Calculations on intermetallic TaCu₂Ga (No. 225) with DFT-LDA yield a lowest zone-center optical phonon frequency (negative if imaginary) of 155.5 1/cm.
With GGA-PBEsol, we obtain for intermetallic NiMo (No. 221) (remark: without LO-TO splitting) a highest Γ-point phonon frequency of 56 1/cm.
Calculations on rock-salt PbSe (No. 225) with GGA-PBEsol yield a Poisson's ratio (Hill) of 0.268, a longitudinal wave velocity of the polycrystalline aggregate of 3.334 km/s, a v_t (polycrystal) of 1.877 km/s and a Debye temperature from elastic wave velocities of 203.8 K. Experimentally, it has a Poisson's ratio of 0.27 (polycrystal), a longitudinal speed of sound of 3200 m/s (300 K, ultrasonic pulse-echo), a transverse speed of sound of 1750 m/s (300 K, ultrasonic pulse-echo) and a Debye temperature of 138 K (200 K, calorimetric).
With r²SCAN, we obtain for body-centered cubic Rb a density of states within about 0.2 eV of the Fermi energy of 0.824 states/eV per atom and a ⟨v_F⟩ of 8.167 10⁵ m/s.
With r²SCAN, we obtain for the calcium nickel silicide CaNi₂Si₂ (No. 139) a density of states within about 0.2 eV of the Fermi energy of 0.549 states/eV per atom, an intraband plasma frequency ω_p (isotropic average) of 5.538 eV, a bare in-plane plasma frequency ω_p,ab of 5.570 eV, a c-axis Drude plasma frequency of 5.473 eV, a product of resistivity and electron mean free path, averaged over directions of 9.374 10⁻¹⁶ Ω m² and a ρλ perpendicular to the c-axis of 8.643 10⁻¹⁶ Ω m².
Calculations on hexagonal La₂O₂S with PET-OMAD-S (machine-learned potential) yield a G_H of 41.68 GPa, a polycrystalline Young's modulus (Hill) of 108.9 GPa, a C11 of 162.4 GPa, a C12 of 69.89 GPa, a C13 of 58.13 GPa and a C33 of 149.8 GPa.
Calculations on ordered Mg₀.₅Hg₀.₅Se (No. 156) with PW91 (remark: doubtful: the gap is so narrow that the bands may be inverted) yield a harmonic average of the effective mass of holes over crystal directions of 0.125 m_e.
With GGA-PBEsol, we obtain for Cu3Au-type LiAu₃ a density of states within about 0.2 eV of the Fermi energy of 0.310 states/eV per atom, a ⟨v_F⟩ of 7.356 10⁵ m/s, a G_H of 36.02 GPa, a polycrystalline Young's modulus (Hill) of 98.96 GPa, a C11 of 162.2 GPa and a C12 of 114.9 GPa.
With DFT-LDA, we obtain for the yttrium gallium nitride YGaN₂ (No. 156) an electron effective mass of 0.15 m_e.
With GGA-PBEsol, we obtain for intermetallic AuIn₂ (No. 225) (P = 8 GPa) a density of states within about 0.2 eV of the Fermi energy of 0.295 states/eV per atom, a ⟨v_F⟩ of 12.55 10⁵ m/s, an intraband plasma frequency ω_p (isotropic average) of 7.800 eV and a product of resistivity and electron mean free path, averaged over directions of 11.01 10⁻¹⁶ Ω m².
Calculations on rock-salt HfN with GGA-PBEsol yield a density of states within about 0.2 eV of the Fermi energy of 0.301 states/eV per atom, a ⟨v_F⟩ of 11.02 10⁵ m/s, an intraband plasma frequency ω_p (isotropic average) of 9.325 eV and a product of resistivity and electron mean free path, averaged over directions of 6.459 10⁻¹⁶ Ω m². In experiments on HfN (Fm-3m), the plasma energy is 8.09 eV (film, 295 K, Drude-Lorentz fit to published optical spectra).
With EAM (force field), we obtain for intermetallic TaMo (No. 221) a bulk modulus B_0 of 218 GPa.
With GGA-PBEsol, we obtain for delta-WN (P-6m2) a bulk modulus B_0 of 409 GPa. Measurements on it find a bulk modulus of 383 GPa.
With PET-OMAD-S (machine-learned potential), we obtain for ordered AlAs₀.₅P₀.₅ (No. 115) (2/2 SL) a Tr(κ_L)/3 at 300 K of 36.55 W/mK, a κ_ph(300 K) perpendicular to the c axis of 41.37 W/mK, a lattice thermal conductivity κ_L along c at 300 K of 26.93 W/mK and an average lattice thermal conductivity of the isotopically pure crystal at 300 K of 36.55 W/mK.
Calculations on BaScGeH (P3m1) (on the lattice of BaAlGeH) with GGA-PBEsol yield an average distance from each atom to its closest neighbor of 2.262 Å and an average distance from the Sc site to its first coordination shell of 1.986 Å.
With PET-MAD-S 1.6 (machine-learned potential), we obtain for stishovite (SiO₂) (No. 136) ([110] axis strained uniaxially by +2%) an average volume per atom of 7.9 Å3/atom. Experiment gives unstrained SiO2 (P42/mnm) a volume of 7.75 Å³/atom (diffraction).
Calculations on the tungsten vanadium carbide WVC₂ (No. 25) with GGA-PBEsol yield a Poisson's ratio (Hill) of 0.254, a longitudinal wave velocity of the polycrystalline aggregate of 7.455 km/s, a v_t (polycrystal) of 4.280 km/s and a Debye temperature from elastic wave velocities of 664.0 K.
With GGA-PBEsol, we obtain for α-Sn (No. 227) (P = 2 GPa) a bulk modulus B_0 of 51 GPa. When Sn (α (diamond cubic), Fd-3m) at ambient pressure is measured, the bulk modulus is 42.6 GPa.
With r²SCAN, we obtain for intermetallic HgMgBi (No. 129) (remark: doubtful) a density of states within about 0.2 eV of the Fermi energy of 0.363 states/eV per atom.
With PET-OMAD-S (machine-learned potential), we obtain for the magnesium silver gold antimonide Mg₄Ag₃AuSb₄ (No. 215) a G_H of 16.40 GPa, a polycrystalline Young's modulus (Hill) of 45.30 GPa, a maximum zone-centre phonon frequency ω_max of the modelled cell of 207.4 1/cm, a ΔH_mix relative to MgAgSb (F4̄3m) and MgAuSb (F4̄3m) of 3.752 meV atom⁻¹, a Poisson's ratio (Hill) of 0.381 and a longitudinal wave velocity of the polycrystalline aggregate of 3.551 km/s.
With HSE, we obtain for CsI (Fm-3m) a calculated electronic band gap of 5.02 eV. Measurements on CsI (Pm-3m) find a band gap of 6.2 eV.
With PET-OMAD-S (machine-learned potential), we obtain for ordered SnTe₀.₅Se₀.₅ (No. 123) an average volume per atom of 28.8 Å3/atom.
With GGA-PBE, we obtain for the yttrium scandium indium nitride YScInN₃ (No. 107) a harmonic average of the effective mass of holes over crystal directions of 0.379 m_e.
With GGA-PBEsol, we obtain for chalcopyrite LiGaTe₂ (No. 122) a C33 of 41.47 GPa, a C44 of 18.40 GPa, a Poisson's ratio (Hill) of 0.316, a longitudinal wave velocity of the polycrystalline aggregate of 3.132 km/s, a v_t (polycrystal) of 1.626 km/s and a Debye temperature from elastic wave velocities of 175.6 K.
With PET-OMAD-S (machine-learned potential), we obtain for Mg₃NF₃ (No. 221) (+1.2% isotropic strain within the (111) plane) (remark: without LO-TO splitting) a highest Γ-point phonon frequency of 579 1/cm.
Calculations on GaBNP (P3m1) (+1.5% biaxial strain in the (0001) plane) with r²SCAN yield an average volume per atom of 12.1 Å3/atom.
Calculations on CuAu-ordered Ga₀.₅Al₀.₅As ([001] axis strained uniaxially by -1.2%) with GGA-PBEsol yield a unit-cell edge length a of 4.026 Å, a c-axis length of 5.595 Å, a density of 4.515 g/cm^3, an average distance from each atom to its closest neighbor of 2.450 Å, a minimum first-shell coordination distance d_min of As of 2.450 Å and a maximum distance from As to its first-shell neighbors of 2.453 Å.
Calculations on 1T-PdTe₂ (+2.4% isotropic strain within the (0001) plane) with r²SCAN yield an average volume per atom of 25.6 Å3/atom. Measurements on unstrained PdTe2 (P-3m1) find a volume of 23.90 Å³/atom (113 K, diffraction).
Calculations on chalcopyrite ZnSnAs₂ with GGA-PBE yield a C44 of 39.96 GPa, a Poisson's ratio (Hill) of 0.262, a longitudinal wave velocity of the polycrystalline aggregate of 4.233 km/s, a v_t (polycrystal) of 2.405 km/s and a Debye temperature from elastic wave velocities of 267.9 K. Experiment gives it a transverse speed of sound of 2.49 km/s and a Debye temperature of 271 K (chalcopyrite).
Calculations on the zirconium scandium nitride ZrScN₂ (No. 123) (1/1 SL) with PBEsol+SOC yield a density of states within about 0.4 eV of the Fermi energy of 0.216 states/eV per atom.
With LDA (VWN), we obtain for NaCl-type SnSb a calculated electronic band gap of 0.00 eV. When SnSb (phase not stated) is measured, the band gap is 0 eV (a metal, no gap).
With GGA-PBEsol, we obtain for Al (Fm-3m) (+1% uniaxial strain along [110], other dimensions held) a calculated electronic band gap of 0.00 eV. Experiment gives unstrained Al (Fm-3m) a band gap of 0 eV (a metal, no gap).